r2SCAN+rVV10 run on Cs5LaTe8 (I-4, tetragonal), temperature: 300 finished: lattice contribution to the thermal conductivity at 300 K, maximized over direction (Boltzmann equation, r2SCAN functional) = 0.25 W m⁻¹ K⁻¹, lowest principal lattice thermal conductivity at 300 K from the phonon Boltzmann equation with r2SCAN force constants = 0.23 W m⁻¹ K⁻¹, ratio of maximum to minimum directional lattice thermal conductivity at 300 K from the Boltzmann transport equation with the r2SCAN functional = 1.11, κL (avg., isotopically pure, 300 K, r2SCAN-BTE) = 0.23 W m⁻¹ K⁻¹, average frequency-normalised phonon broadening at 300 K from r2SCAN including dispersion interactions = 5.9 %, wave-like tunneling fraction of the lattice thermal conductivity at 300 K from r2SCAN with van der Waals corrections = 40 %
DFT (r2SCAN) run on rock salt vanadium mononitride (Fm-3m, cubic) finished: volume = 8.9 Å3/atom; vs observed: volume 8.79 Å³/atom (diffraction)
DFT (r2SCAN) run on SrGa2SbH2 (P1, triclinic), spin polarization neglected finished: E_f = -0.45 eV atom⁻¹
DFT (r2SCAN) run on BeGa2O4 (R-3, rhombohedral) finished: volume = 11.1 Å3/atom
r2SCAN, of the electrons alone, at long wavelengths run on potassium fluoroborate (I41/amd, tetragonal) finished: n_max − n_min = 0.018, index of refraction (n) = 1.326; vs observed: KBF4 (Pnma): size of the birefringence 0.001; KBF4 (avogadrite, Pnma): refractive index 1.3 (at 589 nm)
r2SCAN+rVV10 run on Sr2AgBiSe4 (Cmmm, orthorhombic) finished: volume = 27.7 Å3/atom
DFT (r2SCAN) run on A15 Nb3Os finished: line resistivity at 8 nm linewidth and 300 K (square cross-section, r2SCAN) = 33.3 μΩ-cm
hybrid DFT (HSE06) run on Zn2BeTe3 (Imm2, orthorhombic) finished: E_f = -0.56 eV atom⁻¹
DFT (r2SCAN) run on Ho2MgSi2 (P4/mbm) (remark: 4f moments left out) finished: net magnetization = 0.00 μB/atom
DFT-PBEsol run on Be2Al2S5 (C2, monoclinic) (remark: without LO-TO splitting) finished: top zone-centre optical mode = 590 cm-1
DFT (r2SCAN) run on MgRh2In (Fm-3m, cubic) finished: E_f = -0.60 eV atom⁻¹
DFT (r2SCAN) run on SrCa2CdO4 (Cmmm, orthorhombic) finished: ρ = 4.97 g cm⁻³, E_hull (compound itself excluded from the hull) = 30 meV/atom, cohesive energy per atom = 4.94 eV atom⁻¹
r2SCAN+D4 run on Al3AsO6 (P-3, trigonal) finished: E_f = -2.83 eV atom⁻¹
hybrid DFT (HSE06) run on stannous sulfate (Pnma, orthorhombic) finished: volume = 15.6 Å3/atom; vs observed: volume 13.87 Å³/atom (diffraction)
PBEsol against the same mixture run on Hf3Ni3Sb4 (I-43d, cubic), compare: mixture finished: ΔE vs. competing-phase mixture (PBEsol) = -11 meV/atom
DFT (r2SCAN) run on BaBC3N3 (R-3c, rhombohedral) finished: ρ = 3.01 g cm⁻³, E_hull (compound itself excluded from the hull) = 489 meV/atom, cohesive energy per atom = 6.01 eV atom⁻¹
r2SCAN, from the optical spectrum run on SrPtCd2 (Cmcm, orthorhombic) finished: Drude plasma frequency = 4.39 eV
HSE06, on the structure from r2SCAN+D4 run on beta-gallium oxyhydroxide finished: optical dielectric constant ε∞ calculated with HSE06 = 3.53
r2SCAN+rVV10 run on Sn2MoS2 (P-6m2, hexagonal) finished: ρ = 6.08 g cm⁻³, E_hull (compound itself excluded from the hull) = 62 meV/atom, cohesive energy per atom = 4.35 eV atom⁻¹, DOS at EF = 0.23 per eV per atom
DFT-PBE run on BaPb3 (Pm-3m) finished: net magnetization = 0.00 μB/atom
DD-RSH-CAM with spin-orbit coupling run on PbBrCl3 (P21/m, monoclinic) finished: computed Eg^dir − Eg (DD-RSH-CAM) = 0.00 eV
isotropic Eliashberg theory in r2SCAN run on LaCuSb2 (P4/nmm, tetragonal) finished: superconducting critical temperature Tc (isotropic Migdal–Eliashberg, r2SCAN) = 1.2 K; vs observed: superconducting temperature 1 K (by resistivity, magnetisation and heat capacity, on a single crystal)
DFT (r2SCAN) run on ErCd2Ga2 (I4/mmm, tetragonal) (remark: 4f moments left out) finished: net magnetization = 0.00 μB/atom
DFT (r2SCAN) run on Pb3TiO6 (Cm, monoclinic) finished: electronic part of the relative permittivity (εel) = 5.74, lowest optical phonon frequency at Γ = 29 cm-1, wavenumber of the highest vibrational mode at the Brillouin zone center with TO–LO splitting = 852 cm-1, mean polar phonon frequency = 36 cm-1
r2SCAN+rVV10 run on BaZnSb2 (P21/m, monoclinic) finished: E_f = -0.76 eV atom⁻¹
G0W0 with spin-orbit coupling run on K3SbS4 (I-43m) finished: computed electronic band gap = 4.23 eV
r2SCAN+rVV10 run on BaMg4Si2 (Cmmm, orthorhombic) finished: net magnetization = 0.00 μB/atom
hybrid DFT (HSE06) run on MgB2C2 (Cmce, orthorhombic) finished: computed electronic band gap = 1.88 eV
hybrid DFT (HSE06) run on Mn2TlAsSe (I4mm) finished: computed smallest direct band-gap energy Eg,dir = 1.70 eV
DFT-PBEsol run on L12 LiAu3 finished: net magnetization = 0.00 μB/atom
phonons alone in r2SCAN, at 300 K run on TiVB4 (P6/mmm, hexagonal) finished: electron MFP at 300 K from r²SCAN = 12.2 nm
DFT-PBEsol run on Ba3Pd (P-3m1, trigonal) finished: ω_log = 5.4 meV, λ⟨ω²⟩ = 7 meV²